[MACE-MPA-0 (machine-learned potential)] TiWAl4 intermetallic (space group Amm2, No. 38), [001] axis strained uniaxially by -1%: energy relative to the unstrained cell = 0.576 meV/atom, uniaxial stress, positive in tension = -1.195 GPa
[DFT-PBE] tetragonal zircon bismuth orthovanadate: hole mass (harmonic mean over directions) = 0.885 m_e
[WC] CaPbHfTiO6 (space group Pm, No. 6), at a pressure of 6 GPa (remark: doubtful: the cells may differ in a second way, such as a distortion that only some of them made, so their differences needn't come from the stated change): mean electron effective mass = 0.95 electron masses
[optB88-vdW] Ga3PAs2 (space group P3m1), -2% uniaxial strain along [1-100]: mean electron effective mass = 0.07 electron masses
[MACE-MPA-0 (machine-learned potential)] potassium wolframate (K2WO4) (space group C2/m, No. 12), at a pressure of 9 GPa: volume = 15.1 Å³ per atom [experiment: K2WO4 (C2/m) at ambient pressure: volume 18.36 Å³/atom (diffraction)]
[DFT-r2SCAN] Co4C2AsCl (space group P-6m2): density of states within about 0.2 eV of the Fermi level = 0.398 states/eV per atom
[rSCAN] scandium copper indium oxide (ScCu2InO4) (space group C2/m, No. 12), +3% biaxial strain in (010), no Poisson relaxation: calculated band gap = 1.17 eV
[optB88-vdW] KH2N (space group P4_2/ncm, No. 138): formation energy = -0.55 eV per atom [experiment: KH2N (P21/m): formation enthalpy -128.9 kJ/mol (single crystal, 298 K)]
[PBE+D3(BJ)] molybdenum rhenium sulfide (MoReS4) (space group Cm, No. 8), +2.4% strain along the [010] axis, no transverse cell relaxation: density of states within about 0.2 eV of the Fermi level = 0.514 states/eV per atom, energy relative to the unstrained cell = 4.674 meV/atom, uniaxial stress, positive in tension = 3.320 GPa
[DFT-PBEsol] nickel subsulphide (Ni3S2) (space group R32, No. 155), -2.4% strain along the [11-20] axis, no transverse cell relaxation: density of states within about 0.2 eV of the Fermi level = 0.374 states/eV per atom, energy relative to the unstrained cell = 6.106 meV/atom, uniaxial stress, positive in tension = -6.217 GPa
[DFT-PBEsol] cesium lead tin chloride (Cs2PbSnCl6) (space group P4/m, No. 83), [110] axis strained uniaxially by -3%: mean electron effective mass = 0.23 electron masses
[DFT-r2SCAN] dipalladium silicide (Pd2Si) (space group P-62m, No. 189), [1-100] axis strained uniaxially by -2.4%: volume = 14.1 Å³ per atom [experiment: unstrained Pd2Si (P-62m): volume 13.94 Å³/atom (diffraction)]
[DFT-PBEsol] Ga6P5As (space group P3m1, No. 156), applied [0001]–[1-100] shear of +6.75%: calculated smallest direct gap = 0.890 eV
[r2SCAN+rVV10] β-molybdenum digermanide: density of states within about 0.2 eV of the Fermi level = 0.182 states/eV per atom, mean Fermi velocity = 4.047 10⁵ m/s
[DFT-PBE] vanadium niobium oxide (VNbO4) (space group I-4m2, No. 119), ferromagnetic configuration (remark: doubtful: it includes the strain energy of another functional's geometry): formation energy = -2.46 eV per atom
[DFT-PBE] barium strontium hafnium oxide (BaSrHf2O6) (space group P4/mmm, No. 123) (remark: doubtful: it includes the strain energy of another functional's geometry): formation energy = -3.28 eV per atom